Simulation summary

r2SCAN+U+rVV10 predicts that Rb2CuBr4 (#123) has a largest on-site spin moment (sphere-integrated) of 0.45 μ_B.
r2SCAN+U+rVV10 gives NiMnCl4 (#10) a largest on-site spin moment (sphere-integrated) of 4.48 μ_B.
r2SCAN+U predicts that SrCaMn2O6 (#121) has a largest on-site spin moment (sphere-integrated) of 2.52 μ_B, an average spin splitting within 1 eV below the valence band maximum of 0.020 eV, a mean spin splitting ⟨ΔEs⟩ of the empty bands (lowest 1 eV) of 0.011 eV and an energy difference E_non-AM − EAM between the most stable non-altermagnetic and altermagnetic orders of 1.9 meV per magnetic atom.
r2SCAN meta-GGA gives Ba2LaOsO6 (#225) a largest on-site spin moment (sphere-integrated) of 1.35 μ_B.
r2SCAN meta-GGA gives Ta3NbFe2 (#123) a largest on-site spin moment (sphere-integrated) of 1.80 μ_B.
r2SCAN+U gives Cs6Ni5F16 (Cmce) a largest on-site spin moment (sphere-integrated) of 1.73 μ_B, an average spin splitting within 1 eV below the valence band maximum of 0.001 eV, a mean spin splitting ⟨ΔEs⟩ of the empty bands (lowest 1 eV) of 0.00 eV and an energy difference E_non-AM − EAM between the most stable non-altermagnetic and altermagnetic orders of 0.0 meV per magnetic atom.
r2SCAN meta-GGA gives Ca4Ir6O19 (#197) a largest on-site spin moment (sphere-integrated) of 0.64 μ_B.
r2SCAN meta-GGA gives UCu4Al8 (#139) a largest on-site spin moment (sphere-integrated) of 2.47 μ_B.
r2SCAN meta-GGA gives Ca2MnAs2 (Cmc21) a largest on-site spin moment (sphere-integrated) of 4.04 μ_B and an energy difference E_non-AM − EAM between the most stable non-altermagnetic and altermagnetic orders of -58 meV per magnetic atom.
r2SCAN+U gives CrO (Cccm) a largest on-site spin moment (sphere-integrated) of 2.87 μ_B and an energy difference E_non-AM − EAM between the most stable non-altermagnetic and altermagnetic orders of -226 meV per magnetic atom.
r2SCAN+U predicts that Na2HgNiF7 (Imma) has a largest on-site spin moment (sphere-integrated) of 0.91 μ_B and an energy difference E_non-AM − EAM between the most stable non-altermagnetic and altermagnetic orders of -0.4 meV per magnetic atom.
r2SCAN meta-GGA predicts that Sc3Fe8Al (#160) has a largest on-site spin moment (sphere-integrated) of 2.59 μ_B.
r2SCAN meta-GGA predicts that CrPd12Al3 (#123) has a largest on-site spin moment (sphere-integrated) of 3.36 μ_B.
r2SCAN meta-GGA gives Fe2NbIn (#123) a largest on-site spin moment (sphere-integrated) of 2.54 μ_B and an energy difference E_non-AM − EAM between the most stable non-altermagnetic and altermagnetic orders of -126 meV per magnetic atom.
r2SCAN meta-GGA predicts that Eu3Ga5 (#63) has a largest on-site spin moment (sphere-integrated) of 6.87 μ_B.
r2SCAN meta-GGA predicts that VFeGe (#46) has a largest on-site spin moment (sphere-integrated) of 2.51 μ_B and an energy difference E_non-AM − EAM between the most stable non-altermagnetic and altermagnetic orders of -56 meV per magnetic atom.
r2SCAN+rVV10 gives MnSnSe3 (#11) a largest on-site spin moment (sphere-integrated) of 4.07 μ_B.
r2SCAN+U+rVV10 predicts that MnHfBr6 (#163) has a largest on-site spin moment (sphere-integrated) of 4.55 μ_B.
r2SCAN+rVV10 predicts that YbMn2Sb2 (P-3m1) has a largest on-site spin moment (sphere-integrated) of 4.18 μ_B. Measurements on YbMn2Sb2 (P-3m1) find an ordered moment of 3.6 μB (trigonal CaAl2Si2-type, for Mn, neutron diffraction).
r2SCAN meta-GGA predicts that Sc4Mg3Fe (#123) has a largest on-site spin moment (sphere-integrated) of 2.18 μ_B.
r2SCAN meta-GGA gives Zr5Mn7 (P-1) a largest on-site spin moment (sphere-integrated) of 3.41 μ_B.
r2SCAN meta-GGA predicts that Ba3Sc2Cr2As2O5 (#139) has a largest on-site spin moment (sphere-integrated) of 3.19 μ_B.
r2SCAN meta-GGA gives Na5CoO2Se (#123) a largest on-site spin moment (sphere-integrated) of 1.69 μ_B.
r2SCAN+rVV10 gives ZrCl2 (zirconium dichloride) (#2) a largest on-site spin moment (sphere-integrated) of 0.17 μ_B.
r2SCAN+U gives SrFeSbO5 (#15) a largest on-site spin moment (sphere-integrated) of 3.79 μ_B.
r2SCAN meta-GGA predicts that V3Cr2Ga (P4/mmm) has a largest on-site spin moment (sphere-integrated) of 1.57 μ_B.
r2SCAN meta-GGA gives LaMnSi (P4/nmm) a largest on-site spin moment (sphere-integrated) of 3.64 μ_B. Measurements on LaMnSi (P4/nmm) find an ordered moment of 3.27 μB (for Mn, at 1.4 K, by neutron diffraction, on a polycrystal).
r2SCAN+U predicts that LiLa2WO6 (#14) has a largest on-site spin moment (sphere-integrated) of 0.41 μ_B, an average spin splitting within 1 eV below the valence band maximum of 0.009 eV, a mean spin splitting ⟨ΔEs⟩ of the empty bands (lowest 1 eV) of 0.010 eV and an energy difference E_non-AM − EAM between the most stable non-altermagnetic and altermagnetic orders of 0.5 meV per magnetic atom.
r2SCAN+rVV10 gives Rb3Ce2BiSe6 (#12) a largest on-site spin moment (sphere-integrated) of 1.02 μ_B.
r2SCAN meta-GGA gives Y2CoIr3 (#166) a largest on-site spin moment (sphere-integrated) of 1.74 μ_B.
r2SCAN meta-GGA predicts that rhombohedral nickel selenide has a largest on-site spin moment (sphere-integrated) of 0.54 μ_B.
r2SCAN+U predicts that RbFeCl3·2H2O (#54) has a largest on-site spin moment (sphere-integrated) of 3.47 μ_B and an energy difference E_non-AM − EAM between the most stable non-altermagnetic and altermagnetic orders of -0.1 meV per magnetic atom. When RbFeCl3(H2O)2 (phase not stated) is measured, the ordered moment is 3.9 μB (for Fe, neutron diffraction).